DFT results

crystal	space group	case	method	remark	result	measured
cubic Laves phase Co₂Nb	-	+3% (001) biaxial strain	r²SCAN	-	density ρ 9.113 g/cm³; average distance from each atom to its closest neighbor 2.485 Å; distance from niobium to the closest atom in its first coordination shell 2.724 Å; maximum distance from Nb to its first-shell neighbors 2.924 Å; strain component in the direction normal to (001) -2.593 %	-
BeK₂O₂	I4/mmm	-	HSE	-	mean atomic volume 18.5 A^3/atom	-
PbHgCu₂S₄	I4̄2m	-	vdW-DF-C09	-	mean density of states in a window of roughly ±0.2 eV centred on EF 0.296 states/eV per atom	-
Ca₄N₂ClI	P6̄m2	[112̄0] axis strained by -3%, remaining dimensions unchanged	G0W0+BSE	-	Eb^exc of the direct-exciton ground state 0.628 eV; optical gap (lowest bright exciton) 3.399 eV; refractive index at λ = 589 nm from the Bethe–Salpeter equation 2.283	-
InAl3P4	P3m1	+2.25% shear strain between [0001] and [1-100]	r²SCAN	-	lowest optical phonon frequency at Γ (imaginary shown as negative) 60.64 cm⁻¹; relative permittivity εr (electronic contribution, averaged over directions) 7.800; zero-frequency electronic refractive index (directional average) 2.793	-
LaCuGa3	Fmm2	-	MACE-MPA-0 (machine-learned potential)	-	mean atomic volume 19.6 A^3/atom	LaCuGa3 (I4mm): volume 19.17 Å³/atom (293 K, diffraction)
TiAu₂Li₂S₄	I4̄2m	-	PBEsol+DMFT	-	maximum dynamically screened moment of a d shell in the paramagnetic state 0.059 μB; largest instantaneous d-shell magnetic moment 1.510 μB	-
IrMn	Pmma	-	optB88-vdW	-	magnetic moment per atom 0.00 μB/atom	-
molybdenum triboride	R3̄m	+2.4% (0001) biaxial strain	HSE12s	-	mean density of states in a window of roughly ±0.2 eV centred on EF 0.097 states/eV per atom; strain energy 19.99 meV atom⁻¹; average in-plane normal stress (+ tensile, − compressive) 14.48 GPa	-
Mg2HgZn2Se5	R3m	+1% uniaxial strain along [11-20]	PET-OMat-S+D3(BJ) (machine-learned potential)	-	strain energy 0.392 meV atom⁻¹; uniaxial stress σ (positive in tension) 0.493 GPa	-
SnCdSe₂	P4/mmm	at the lattice parameters of CdPbSe₂	GGA-PBEsol	without LO-TO splitting	top zone-centre optical mode 111 cm⁻¹	-
AgTlGeCl6	P312	-	r²SCAN	-	calculated energy band gap 1.62 eV	-
Hg₄Br₅ClI₂	Fmm2	-	GW (G0W0 from r2SCAN)	-	calculated energy band gap 2.49 eV	-
SnGe₃C₆	I4̄m2	-	r²SCAN	-	mean density of states in a window of roughly ±0.2 eV centred on EF 0.059 states/eV per atom	-
Bi₂LaO₄I	P4/mmm	-	MACE-MPA-0 (machine-learned potential)	-	mean atomic volume 19.9 A^3/atom	volume 19.32 Å³/atom (diffraction)
VPd2Cu	P4/mmm	-	GGA-PBEsol	-	C13 161.3 GPa; C33 266.7 GPa; C44 111.5 GPa; Hill-averaged Poisson ratio 0.320; longitudinal wave speed cL in a polycrystal 5.500 km/s; polycrystalline transverse sound velocity 2.828 km/s	-
AlCuPt₂	Pmmm	-	GGA-PBEsol	-	formation enthalpy -0.69 eV/atom	-
GeSn₃O₈	C2/m	-	r²SCAN	-	G_VRH 106.9 GPa; polycrystalline Young's modulus (Hill) 275.3 GPa; Hill-averaged Poisson ratio 0.287; longitudinal wave speed cL in a polycrystal 7.281 km/s; polycrystalline transverse sound velocity 3.978 km/s	-
Sn₂Cu₂Ca	C2/m	-1% axial strain in the [001] direction	r2SCAN+D3(BJ)	-	mean density of states in a window of roughly ±0.2 eV centred on EF 0.353 states/eV per atom; strain energy 0.699 meV atom⁻¹; uniaxial stress σ (positive in tension) -1.021 GPa	-
K2LiP	R3m	-	LDA	-	formation enthalpy -0.39 eV/atom	-
RuTa₅	C2/m	-1.5% axial strain in the [010] direction	r²SCAN	without LO-TO splitting	top zone-centre optical mode 205 cm⁻¹	-
LaCsSe₂O₈	P3̄m1	-	GGA-PBEsol	doubtful: two programs disagree under PBEsol	lowest optical phonon frequency at Γ (imaginary shown as negative) -36.83 cm⁻¹	-
Al₂InPd₂	C2/m	-	r2SCAN+rVV10	-	mean density of states in a window of roughly ±0.4 eV centred on EF 0.252 states/eV per atom	-
Hf₂SSeTe₂	P3m1	-	r2SCAN+D3(BJ)	-	formation enthalpy -1.33 eV/atom	-